Calculations on the (11-20) surface of TaTiSi2 [R-3m] (7.1 Å film) with DFT (PBE) yield a work function of 4.51 eV.
With rev-vdW-DF2, we obtain for a (010)-oriented PtPdSi2 surface [No. 11] (5.3 Å thick layer) a density of states within about 0.2 eV of the Fermi level of 0.388 states/eV per atom.
Calculations on a slab cut parallel to the (100) plane of TiSi (approximately 11 Å thick, with Zr on the outermost Ti sites) with DFT (PBEsol) (remark: doubtful) yield a density of states within about 0.2 eV of the Fermi level of 0.574 states/eV per atom.
With vdW-DF-cx, we obtain for a neutral N interstitial in V2H [I41/amd] (24-atom cell, H-rich) (remark: doubtful: it includes the strain energy of another functional's geometry) a defect formation energy of -3.41 eV.
Calculations on a two-dimensional crystal of W2MoS5Se [No. 8] (1-layer) with SevenNet-0+D3(BJ) (machine-learned potential) yield a cleavage energy of 0.53 J/m2.
Calculations on a neutral interstitial boron atom in NaIn2 [No. 191] (36-atom supercell, Na-rich conditions) with WC (remark: doubtful: it includes the strain energy of another functional's geometry) yield a defect formation energy of 2.09 eV.
With HSE06@PBE, we obtain for GeSi2 [No. 12] a calculated smallest direct gap of 1.100 eV.
Calculations on selenium at the carbon position in hexagonal WC [No. 187] (1-in-18 doping, with -3% equibiaxial strain parallel to (0001)) with LAK yield a density of states within about 0.4 eV of the Fermi level of 0.103 states/eV per atom.
Calculations on a (110)-oriented PdNiSi2 surface [No. 25] (6.8 Å thick layer) with DFT (r2SCAN) yield a work function of 4.82 eV.
Calculations on pyrite-type PtSb2 [No. 205] with DFT (PBEsol) yield a volume of 22.5 Å³/atom. As measured, PtSb2 (Pa-3) has a volume of 22.28 Å³/atom (diffraction).
Calculations on a (11-20)-oriented NiCu surface [No. 187] (6.2 Å thick layer) with DFT (PBE) yield a work function of 4.58 eV.
With HSE06@PBE, we obtain for Y2TaNbO8 [No. 5] a calculated widest gap near the Fermi level of 5.641 eV and a calculated gap between filled and empty levels of 5.641 eV.
Calculations on HoScSb2 [No. 166] with MACE-MPA-0 (machine-learned potential) yield a shear modulus (Hill average) of 39.30 GPa, a Young's modulus (Hill average) of 97.75 GPa, an elastic constant C11 of 113.7 GPa, an elastic constant C12 of 32.13 GPa, an elastic constant C13 of 44.97 GPa and an elastic constant C33 of 100.2 GPa.
Calculations on neutral magnesium on the sodium site in NaMgAs [No. 129] (biaxial ε_∥ = -2.4% on (001), 24 atoms/cell) with DFT (PBE) (remark: doubtful) yield a net spin moment of the cell of 0.096 μB and a largest spin moment on one atom of 0.009 μB.
Calculations on a (10-10)-oriented NiAs-type NiTe surface [No. 194] (3.4 Å thick layer) with DFT-LDA yield a density of states within about 0.2 eV of the Fermi level of 0.677 states/eV per atom.
With PBEsol+D3(BJ), we obtain for a (111)-oriented fluorite CdF2 surface (19.0 Å thick layer) a calculated band gap of 2.82 eV. As measured, bulk CdF2 (Fm-3m) has a band gap of 8.0 eV (approximate).